Calculated properties

| compound | space group | case | method | remark | result | experiment |
|---|---|---|---|---|---|---|
| Pb4SSe3 | C2/m | - | r2SCAN meta-GGA | - | volume 28.7 Å³/atom | - |
| orthorhombic LiMgInO3 (lithium magnesium indium oxide) | Imm2 | (010) surface plane, 8.6 Å thick film | HSEsol | - | computed smallest direct gap 3.700 eV | - |
| orthorhombic intermetallic W6Mo | Fmmm | (100) surface plane, 7.9 Å thick film | mBEEF | doubtful: it includes the strain energy of another functional's geometry | surface energy 3.95 J/m2 | - |
| orthorhombic intermetallic NbRu4CuAl4 | Amm2 | Al_Ru⁰ (next to 4 Al, 4 Nb and 6 Ru), 40-site supercell, all Δμ = 0 relative to the elemental phases | r2SCAN+SOC | doubtful: it includes the strain energy of another functional's geometry | formation energy 1.31 eV | - |
| tetragonal NpAu2Si2 (neptunium gold silicide) | I4/mmm | Au_Si⁰, 25-site supercell, all Δμ = 0 relative to the elemental phases | PET-OMat-S (machine-learned potential) | - | formation energy 0.43 eV | - |
| monoclinic Sc6Ge2PTe3 | C2/m | (010) surface plane, 11.8 Å thick film | r2SCAN meta-GGA | - | work function 3.99 eV | - |
| tetragonal ruthenium dioxide | P42/mnm | (100) surface plane, 4.5 Å thick film | r2SCAN meta-GGA | doubtful: it includes the strain energy of another functional's geometry | surface energy 1.75 J/m2 | - |
| tetragonal RbK2OCl | P4/mbm | - | MACE-MPA-0+D3(BJ) (machine-learned potential) | - | elastic constant C44 10.67 GPa; Poisson's ratio (Hill average) 0.281; longitudinal speed of sound in a polycrystal 4.020 km/s; transverse speed of sound in a polycrystal 2.217 km/s; elastic Debye temperature 242.9 K | - |
| κ-Co3AlC | Pm-3m | Co_Al⁰, 35-atom host supercell | DFT (PBEsol) | - | mean outward shift of the defect site's first shell of neighbours -0.005 Å; largest shift of a host atom 0.008 Å | - |
| monoclinic Y4AlCl5 (yttrium aluminum chloride) | C2/m | - | DFT (PBEsol) | without LO-TO splitting | highest zone-center phonon frequency 384 cm-1 | - |
| orthorhombic Pd2Ge3 (palladium germanide) | Pnma | (100) surface plane, 8.4 Å thick film | DFT (PBEsol) | doubtful | density of states within about 0.2 eV of the Fermi level 0.597 states/eV per atom | - |
| hexagonal TaW2MoN4 (tantalum tungsten molybdenum nitride) | P-6m2 | (11-20) surface plane, 5.7 Å thick film | DFT (PBEsol) | - | density of states within about 0.2 eV of the Fermi level 0.568 states/eV per atom | - |
| orthorhombic Ta2Ti3C5 (tantalum titanium carbide) | Immm | - | r2SCAN+rVV10 | - | formation energy -1.00 eV/atom | - |
| CaWO4 | I41/a | (101) surface, 9.5 Å film | DFT (PBEsol) | - | surface energy 0.62 J/m2 | - |
| Zn2VO4 | C2/m | - | DFT (PBEsol) | - | density of states within about 0.2 eV of the Fermi level 0.454 states/eV per atom; spin polarisation near the Fermi level 100 %; shear modulus (Hill average) 36.47 GPa; Young's modulus (Hill average) 97.17 GPa; largest spin moment on one atom 0.869 μB; Poisson's ratio (Hill average) 0.332 | - |
| Ag2GaBS4 | I-4 | - | HSE06 hybrid DFT | - | computed smallest direct gap 2.931 eV | - |
| cubic AuZnGe (gold zinc germanide) | F-43m | (110) surface plane, 10.7 Å thick film | optPBE-vdW | doubtful: it includes the strain energy of another functional's geometry | surface energy 0.75 J/m2 | - |
| orthorhombic intermetallic SrCaAg2 | Pmma | - | BEEF-vdW | - | density of states within about 0.4 eV of the Fermi level 0.576 states/eV per atom | - |
| tetragonal intermetallic Ru4Ir5 | I4/mmm | - | PET-OMAD-S (machine-learned potential) | - | bulk modulus 350 GPa | - |
| tetragonal intermetallic BaIr2Sn2 | I4/mmm | (101) surface plane, 12.5 Å thick film | r2SCAN meta-GGA | - | density of states within about 0.2 eV of the Fermi level 0.448 states/eV per atom | - |
| Zr2VSe6 | - | neutral Zr-on-V antisite in a sheet, 36-atom cell | r2SCAN meta-GGA | - | work function 5.85 eV | - |
| monoclinic intermetallic Rh2In9 | P21/c | (001) surface plane, 9.7 Å thick film | HSE06 hybrid DFT | - | work function 4.11 eV | - |
| orthorhombic In6P5As | Pmm2 | V_P⁰ (site 1 of 3), 24-site supercell, all Δμ = 0 relative to the elemental phases | PET-OMat-S (machine-learned potential) | - | formation energy 2.17 eV | - |
| monoclinic Ga4AlBN4Sb2 | Cm | - | HISS | - | density of states within about 0.4 eV of the Fermi level 0.070 states/eV per atom | - |
| tetragonal Sc3BC3 | P4/mmm | (110) surface plane, 11.7 Å thick film | SevenNet-l3i5 (machine-learned potential) | - | surface energy 1.12 J/m2 | - |
| monoclinic SrLaAgSe3 (strontium lanthanum silver selenide) | P21/m | (100) surface plane, 22.9 Å thick film | r2SCAN meta-GGA | - | computed band gap 1.51 eV | - |
| LaZrCo10 | Pmmm | neutral Co vacancy (site 1 of 5), 24-atom cell | PBEsol+DMFT | - | largest lasting moment of a d shell in the paramagnet 0.697 μB; largest instantaneous moment of a d shell 1.596 μB | - |
| tetragonal intermetallic Hf12ZrAl3 | P4/mmm | - | r2SCAN+D3(BJ)-ATM+SOC | - | density of states within about 0.4 eV of the Fermi level 0.949 states/eV per atom | - |
| Fe3Al2 | Fdd2 | (010) surface, 9.2 Å film | DFT (PBEsol) | - | surface energy 2.28 J/m2 | - |
| monoclinic intermetallic AgCu2 | Cm | Fe_Cu (site 3 of 6), 1 of 24 replaced | MACE-MPA-0 (machine-learned potential) | - | substitution energy 0.83 eV | - |
| triclinic Mg2Pb2TeSSe2 | P-1 | - | DFT-LDA | doubtful: it includes the strain energy of another functional's geometry | energy of mixing from MgPbSSe and MgPbTeSe in the C2/m structure 31.18 meV/atom | - |
| cubic Ba2ZrTiO6 (barium zirconium titanium oxide) | Fm-3m | Zr_Ti⁰, 40-atom host supercell | r2SCAN+D3(BJ)-ATM | - | computed widest gap near the Fermi level 2.925 eV; computed gap between filled and empty levels 2.925 eV | undoped Ba2ZrTiO6 (alloy, Pm-3m): band gap = 3.3 eV (diffuse reflectance) |